1. spinel MnCr₂S₄ [No. 227]: PBE0 lattice constant a 10.149 Å [lab value: a = 10.129 Å (spinel)]
2. SrMgF₄ [No. 4]: vdW-DF2 theoretical band gap 6.47 eV
3. Cs₂NaBiCl₆ [No. 225]: r2SCAN+D3 formation energy -1.93 eV per atom
4. MnGeO₃ [No. 61]: B3LYP volume 12.8 Å³ per atom [lab value: volume = 12.07 Å³/atom (diffraction)]